Al$_{2}$Cu (P$\bar{3}$m1), point defect Zn$_{\mathrm{Al}}$, 1 in 18 / DFT-PBEsol / cell parameter a 2.843 angstrom / lattice parameter c 6.156 angstrom / avg. dopant–NN distance (12 neighbors) 2.747 angstrom / lattice volume change on a per-atom basis -0.673 %
SnSb$_{2}$Te$_{4}$ (R$\bar{3}$m) / rVV10 / cell parameter a 4.438 angstrom / lattice parameter c 41.95 angstrom / density 6.075 g/cm³ / mean NN distance 3.123 angstrom / mean layer spacing 13.98 angstrom [experiment: a = 4.298, c = 41.43 Å (powder, synchrotron X-ray diffraction), density 6.493 g/cm³ (trigonal, calculated from lattice parameters)]
rock-salt EuO / DFT-PBEsol / cell parameter a 4.967 angstrom / density 9.102 g/cm³ / mean NN distance 2.484 angstrom / shortest interatomic contact 2.484 angstrom [experiment: a = 5.144 Å (298.15 K), density 8.25 g/cm³ (halite, calculated from molar volume)]
L12 TiPd$_{3}$ (Pm$\bar{3}$m) / DFT-PBEsol / cell parameter a 3.866 angstrom / density 10.55 g/cm³ / mean NN distance 2.734 angstrom / shortest interatomic contact 2.734 angstrom [experiment: a = 3.82 Å (diffraction)]
wurtzite LiF (P6$_{3}$mc), point defect O$_{\mathrm{F}}$, 1 in 18 / DFT-r2SCAN / cell parameter a 3.111 angstrom / lattice parameter c 4.695 angstrom / avg. dopant–NN distance (4 neighbors) 1.942 angstrom / lattice volume change on a per-atom basis 0.544 %
Co$_{4}$SiGe$_{3}$ (R3), point defect Fe$_{\mathrm{Co}}$ (next to 6 Co, 6 Ge and 1 Si), under -1% of biaxial strain in the (0001) plane ({111} on the underlying cubic axes), 6.25% Fe / DFT-PBEsol / cell parameter a 6.351 angstrom / lattice parameter c 7.888 angstrom / avg. dopant–NN distance (13 neighbors) 2.587 angstrom / lattice volume change on a per-atom basis 0.074 %
CdZn5O6 (P3m1), S substituting for O (site 4 of 6), 1 in 24 / DFT-PBE / cell parameter a 3.356 angstrom / lattice parameter c 16.47 angstrom / avg. dopant–NN distance (4 neighbors) 2.251 angstrom / lattice volume change on a per-atom basis 2.188 %
TiSnTe$_{4}$ (P3m1) / PBE+D3(BJ) / cell parameter a 3.927 angstrom / lattice parameter c 12.79 angstrom
AgO (P4$_{2}$/mmc) / DFT-r2SCAN / cell parameter a 3.235 angstrom / lattice parameter c 5.548 angstrom
MnS (R$\bar{3}$m) / DFT-PBEsol / cell parameter a 3.575 angstrom / lattice parameter c 8.653 angstrom
GdBi$_{2}$O$_{4}$I (P4/mmm), point defect Y$_{\mathrm{Gd}}$, 1 in 4 / DFT-PBEsol / cell parameter a 3.912 angstrom / lattice parameter c 9.501 angstrom / avg. dopant–NN distance (8 neighbors) 2.377 angstrom / lattice volume change on a per-atom basis -0.361 %
CuAl$_{2}$O$_{2}$S$_{2}$ (Imma) / DFT-PBEsol / cell parameter a 5.931 angstrom / b-axis length 7.169 angstrom / lattice parameter c 8.487 angstrom
CdZn$_{5}$Se$_{3}$Te$_{3}$ (P3m1) / DFT-PBEsol / cell parameter a 4.170 angstrom / lattice parameter c 20.73 angstrom
β-Pd$_{2}$As / DFT-r2SCAN / cell parameter a 6.683 angstrom / lattice parameter c 3.645 angstrom [experiment: a = 6.65, c = 3.583 Å (β, Fe2P type (C22), X-ray powder diffraction)]
SnSi (Pmma), point defect Ga$_{\mathrm{Si}}$, 12.5% Ga / DFT-PBE / cell parameter a 4.084 angstrom / b-axis length 4.347 angstrom / lattice parameter c 6.271 angstrom / avg. dopant–NN distance (4 neighbors) 2.525 angstrom / lattice volume change on a per-atom basis 0.488 %
Ta3MoSe8 (Cm), P substituting for Se (site 7 of 8), 12.5% P / r2SCAN+D3(BJ) / cell parameter a 25.57 angstrom / b-axis length 3.405 angstrom / lattice parameter c 5.937 angstrom / avg. dopant–NN distance (3 neighbors) 2.436 angstrom / lattice volume change on a per-atom basis -0.765 %
InGa3Al3P7 (Cm), Ge substituting for Ga (site 3 of 3), 11.1% Ge / DFT-PBEsol / cell parameter a 12.89 angstrom / b-axis length 3.909 angstrom / lattice parameter c 11.70 angstrom / avg. dopant–NN distance (4 neighbors) 2.376 angstrom / lattice volume change on a per-atom basis -0.004 %
GaBP$_{2}$ (R3m), point defect Pb$_{\mathrm{Ga}}$, 1 in 7 / DFT (LDA) / cell parameter a 3.498 angstrom / lattice parameter c 17.78 angstrom / avg. dopant–NN distance (4 neighbors) 2.484 angstrom / lattice volume change on a per-atom basis 2.386 %
GeSi2N4 (R3m), Ce substituting for Si (6-fold site), 1 in 8 / DFT (LDA) / cell parameter a 5.717 angstrom / lattice parameter c 13.98 angstrom / avg. dopant–NN distance (6 neighbors) 2.185 angstrom / lattice volume change on a per-atom basis 7.843 %
MnFeSe$_{2}$ (P$\bar{4}$m2) / rev-vdW-DF2 / cell parameter a 3.541 angstrom / lattice parameter c 5.774 angstrom / density 6.162 g/cm³ / mean NN distance 2.376 angstrom / mean layer spacing 5.774 angstrom
Cu, point defect Nb$_{\mathrm{Cu}}$, 1 in 27 / DFT-r2SCAN / cell parameter a 3.612 angstrom / avg. dopant–NN distance (12 neighbors) 2.594 angstrom / lattice volume change on a per-atom basis 2.845 %
cubic perovskite KMgF$_{3}$ (Pm$\bar{3}$m) / DFT-PBE / cell parameter a 4.046 angstrom / density 3.018 g/cm³ / mean NN distance 2.191 angstrom / avg. distance from Mg to its 6 NNs 2.023 angstrom [experiment: a = 4.003 Å (parascandolaite), density 3.151 g/cm³ (perovskite, single crystal, 298 K, bulk density)]
Pd$_{2}$AuAg (P2/m) / DFT-PBEsol / cell parameter a 4.844 angstrom / b-axis length 2.805 angstrom / lattice parameter c 4.869 angstrom
β1-Ni$_{3}$Si, point defect Sn$_{\mathrm{Si}}$, 1 in 8 / DFT-PBE / cell parameter a 3.536 angstrom / avg. dopant–NN distance (12 neighbors) 2.585 angstrom / lattice volume change on a per-atom basis 2.682 %
Tl$_{3}$TaSe$_{4}$ (I$\bar{4}$3m) / DFT-PBEsol / cell parameter a 7.808 angstrom / density 7.745 g/cm³ / mean NN distance 2.695 angstrom / avg. distance from Ta to its 4 NNs 2.397 angstrom
CuAlAsI (I2$_{1}$2$_{1}$2$_{1}$) / DFT-PBE / cell parameter a 5.918 angstrom / b-axis length 5.979 angstrom / lattice parameter c 11.96 angstrom
HfTi4Se10 (P-3m1) / PBE+D3(BJ) / cell parameter a 3.535 angstrom / lattice parameter c 29.37 angstrom
InAl$_{3}$P$_{4}$ (I$\bar{4}$2m) / DFT-PBEsol / cell parameter a 5.568 angstrom / lattice parameter c 11.12 angstrom
Y$_{2}$SSe$_{2}$ (P$\bar{6}$m2), point defect Bi$_{\mathrm{S}}$, under -1% of biaxial strain in the (0001) plane (on the ordered crystal's own axes), 1 in 7 / DFT-PBEsol / cell parameter a 4.281 angstrom / lattice parameter c 8.905 angstrom / avg. dopant–NN distance (3 neighbors) 2.839 angstrom / lattice volume change on a per-atom basis -0.529 %
SnPbSSe (Pmc2$_{1}$), point defect Sb$_{\mathrm{Pb}}$, 12.5% Sb / rVV10 / cell parameter a 4.280 angstrom / b-axis length 4.376 angstrom / lattice parameter c 11.90 angstrom / avg. dopant–NN distance (6 neighbors) 3.021 angstrom / lattice volume change on a per-atom basis -0.558 %
TlScS$_{2}$ (P6$_{3}$/mmc), point defect Cd$_{\mathrm{Sc}}$, under +1% of biaxial strain in the (0001) plane, 1 in 8 / DFT-PBEsol / cell parameter a 3.766 angstrom / lattice parameter c 14.54 angstrom / avg. dopant–NN distance (6 neighbors) 2.670 angstrom / lattice volume change on a per-atom basis -0.669 %
Li$_{2}$CdPd (Fm$\bar{3}$m) / DFT-r2SCAN / cell parameter a 6.204 angstrom